PET-OMAD-S (machine-learned potential) run on Pb3ZnSeTe3 (Amm2, orthorhombic) finished: shear modulus (Hill average) = 16.43 GPa, Young's modulus (Hill average) = 41.87 GPa, Poisson's ratio (Hill average) = 0.274, longitudinal speed of sound in a polycrystal = 2.636 km/s, transverse speed of sound in a polycrystal = 1.471 km/s, elastic Debye temperature = 154.6 K
HSE run on ScIr2Pb (Fm-3m, cubic) finished: energy of formation = -0.45 eV per atom
BLYP run on ordered Hf1.5Zr0.5InC (P3m1, trigonal) finished: volume = 18.7 Å³ per atom
PET-MAD-S 1.6 (machine-learned potential) run on Sr2PtSe (P4/mmm) finished: energy of formation = -1.48 eV per atom
GGA-PBEsol run on BaPtBiO6 (P312), +1% uniaxial strain along [11-20] finished: volume = 16.3 Å³ per atom
GGA-PBEsol run on AgGePSe (R3m, rhombohedral) finished: volume = 22.6 Å³ per atom
LDA run on La3Y3InGa2Ge3 (C2, monoclinic) finished: volume = 24.7 Å³ per atom
SCAN0 run on ordered BiSbSe0.5S0.5Te2 (P2/m, monoclinic) finished: calculated smallest direct gap = 1.027 eV
LDA run on Sn4GeSi3 (R3m) finished: energy of formation = 0.17 eV per atom
r²SCAN run on TaHfMo4 (P-3m1), on the lattice of TaNbMo4 finished: mean distance to the nearest neighbour = 2.748 Å, mean distance from the Hf site to its 8 nearest neighbours = 2.783 Å
HSE run on CaYCuS3 (C2/m, monoclinic) finished: calculated band gap = 1.59 eV
RS-DDH run on BFCl2 (Cmcm, orthorhombic), 3 GPa finished: calculated smallest direct gap = 8.695 eV
GGA-PBEsol run on AgCuAl2Se4 (I-42m, tetragonal) finished: volume = 22.7 Å³ per atom
SCAN run on MgNi3Ag2 (P-3m1) (remark: doubtful: it includes the strain energy of another functional's geometry) finished: energy of formation = 0.17 eV per atom
r²SCAN run on Hf3N4 (R-3m, rhombohedral) (remark: doubtful) finished: lattice thermal conductivity along the c axis at 300 K = 5.796 W/(m K)
B3PW91 run on CsGeI3 (R3m) finished: volume = 46.5 Å³ per atom [measured: volume = 42.79 Å³/atom (293 K, diffraction)]
r²SCAN run on SrAlSiO4F (C2/c, monoclinic) (remark: doubtful) finished: hole mass (harmonic mean over directions) = 2.063 m_e
LDA run on NaBrF2 (P63/mmc) finished: volume = 16.8 Å³ per atom
HSE run on CsRhF6 (R-3, rhombohedral) finished: calculated band gap = 1.99 eV
HSE run on NaLiCdO2 (C2/m, monoclinic), +2.25% isotropic strain within the (001) plane finished: lowest optical phonon at the zone centre (negative if imaginary) = 52.53 cm⁻¹
AFQMC run on Rb3HCl2 (P-3m1, trigonal) finished: cohesive energy = 2.791 eV/atom
AM05 run on Mg3BN3 (P4/mmm, tetragonal), input structure in space group P4/mmm (remark: doubtful: the gap is so narrow that the bands may be inverted) finished: mean electron mass = 0.25 electron masses
HSE run on ScRhAu2 (P4/mmm, tetragonal) finished: volume = 16.5 Å³ per atom
r²SCAN run on TiVN (P3m1, trigonal) finished: resistivity from phonons at 300 K (in the basal plane) = 42.37 μΩ cm, resistivity from phonons at 300 K (along c) = 30.71 μΩ cm, electron-phonon coupling constant λ = 0.211, electrons' mean free path at 300 K = 7.408 nm